tetragonal Nb4SiSb4 (space group I4/m) was studied in LDA, where its crystallographic density D_x equals 8.33 g/cc, its decomposition energy (negative if stable) equals 198 meV atom⁻¹ and its DOS at the Fermi level equals 0.72 per eV per atom.
Experimentally, SnZnLi2S4 (phase not stated) has a density of 3.173 g/cm³ (calculated from X-ray cell). wurtz-kesterite SnZnLi2S4 was studied in r²SCAN, where its crystallographic density D_x equals 3.16 g/cc, its decomposition energy (negative if stable) equals -18 meV atom⁻¹ and its cohesive energy per atom equals 3.52 eV/atom.
Within r2SCAN+rVV10, tetragonal Tc5Ge2As5 (space group P-4n2) is found to have a formation energy per atom of -0.3 eV/atom.
The (010) surface of Ba2ZnO3 (space group Imm2) was studied in r²SCAN, where its VBM depth below vacuum equals 2.4 eV.
BaNd2In2O7 (space group P42/mnm) was studied in HSE06 (on a learned potential's structures, which DFT didn't relax again where its forces were small, with any size correction from that potential's own relaxations, and in HSE06's lattice), where its HSE06 hydrogen interstitial migration energy for three-dimensional diffusion equals 0.93 eV.
triclinic Tb14As4Se15 (space group P1) was studied in r2SCAN+rVV10 (remark: 4f levels left out), where its calculated direct band gap equals 1.10 eV.
Within HSE06, tetragonal CaZnS2O8 (space group P-4n2) is found to have a mean atomic volume of 14 A^3/atom.
trigonal InSbSe (space group P3m1) was studied in r2SCAN+rVV10, where its elastic shear modulus equals 14 GPa and its tensile modulus equals 35 GPa.
The (1 1 4) surface plane of tetragonal AlGaSb2 (space group P-4m2) was studied in r2SCAN+rVV10, where its γ_surf equals 0.7 J m⁻².
Within r2SCAN+rVV10, Co2GaSb (space group P21) is found to have an elastic shear modulus of 68 GPa and a tensile modulus of 175 GPa.
The (0001) surface plane of rhombohedral Sr2NF (space group R-3m) was studied in r²SCAN (remark: may be polar), where its γ_surf equals 1.0 J m⁻².
A H interstitial in cubic SnCoNb (space group F-43m) was studied in r²SCAN, where its H–host binding energy for a single guest atom equals -1.04 eV, its volume change on inserting one H atom equals 3.1 Å3 and its Δμ_tot of the cell upon incorporation of a single H atom equals 0.00 Bohr magnetons.
The (30-31) surface of Na3RhAu2Sn3 (space group P-62m) was studied in r²SCAN, where its γ_surf equals 0.7 J m⁻².
rhombohedral MgSiF6 (space group R-3) was studied in r2SCAN+U, scaled to measurement, where its r2SCAN+U-derived photon energy of Mn(II) emission equals 2.22 eV.
Within r²SCAN, Ir19Al16Si26 (space group I4/mmm) is found to have a mean atomic volume of 15 A^3/atom.
Within r²SCAN, the (1 1 2) surface plane of tetragonal Cu3Si (space group I4/mmm) (slab: large) is found to have a r²SCAN adsorption energy of H2O of -0.25 eV, a r²SCAN adsorption energy of NH3 of -0.50 eV and a r2SCAN adsorption energy difference (H2O minus NH3) of 0.25 eV.
Within r²SCAN, the (0 1 0) surface plane of orthorhombic Nb5Ge3B (space group Pnma) is found to have a γ_surf of 1.4 J m⁻².
Within r2SCAN+rVV10, 1T-HfSe2 (element: Se) is found to have an E_f(V_Se) at the surface of 4.06 eV.
The (1 0 0) surface plane of monoclinic Sb2SeS2 (space group C2/m) was studied in r2SCAN+rVV10, where its γ_surf equals 0.2 J m⁻².
BaLaPd2 (space group Pmmn) was studied in r²SCAN, where its crystallographic density D_x equals 7.16 g/cc, its decomposition energy (negative if stable) equals 9 meV atom⁻¹, its cohesive energy per atom equals 4.25 eV/atom and its DOS at the Fermi level equals 0.72 per eV per atom.
The (1 1 2) surface plane of double perovskite Ca3TeO6 was studied in r²SCAN, where its γ_surf equals 1.3 J m⁻².
The (0 1 0) surface plane of monoclinic Y2Na2B2TeO10 (space group P2_1/c) (on: anion) was studied in r²SCAN, where its H adsorption energy at an anion site equals 0.17 eV.
Within r²SCAN, cubic SnCu2Ca (space group Fm-3m) is found to have a crystallographic density D_x of 6.57 g/cc, a cohesive energy per atom of 3.49 eV/atom and a DOS at the Fermi level of 0.234 per eV per atom.
trigonal AlZnSe2 (space group P-3m1) was studied in r2SCAN+rVV10, where its elastic shear modulus equals 20 GPa and its tensile modulus equals 51 GPa.
When Gd2Ge2O7 (P1) is measured, the volume is 13.02 Å³/atom (diffraction). monoclinic Gd2Ge2O7 (space group C2/m) was studied in HSE06, where its mean atomic volume equals 15 A^3/atom.
Within HISS, tetragonal ThZn4Lu2O4S5 (space group I-4m2) is found to have a band gap calculated with HISS of 4.17 eV and a calculated HISS minimum direct gap minus fundamental gap of 0.00 eV.
rhombohedral TiHfGa4Ba8Te2O24 (space group R-3m) was studied in NEVPT2, where its energy of the ⁴T2 crystal-field band of trivalent chromium equals 1.82 eV and its energy of the ⁴T1(F) ligand-field band of trivalent chromium equals 2.77 eV.
Within r²SCAN, the (10-11) surface of VZn3Ga3 (space group R-3m) is found to have a γ_surf of 1.2 J m⁻².
rhombohedral InGa3B4O12 (space group R32) was studied in r2SCAN+rVV10, where its net spin moment equals 0.0 μB/atom.
CuGeO3 (space group Pmmn) was studied in r2SCAN+U+rVV10, where its net spin moment equals 0.0 μB/atom.
The (101) surface of CoNiSi4 (space group P4/mmm) (slab: large) was studied in r²SCAN, where its meta-GGA (r2SCAN) adsorption energy for *H equals -0.33 eV.
rhombohedral Hf3ScMnN5 (space group R3m) was studied in r²SCAN, where its elastic shear modulus equals 133 GPa and its tensile modulus equals 334 GPa.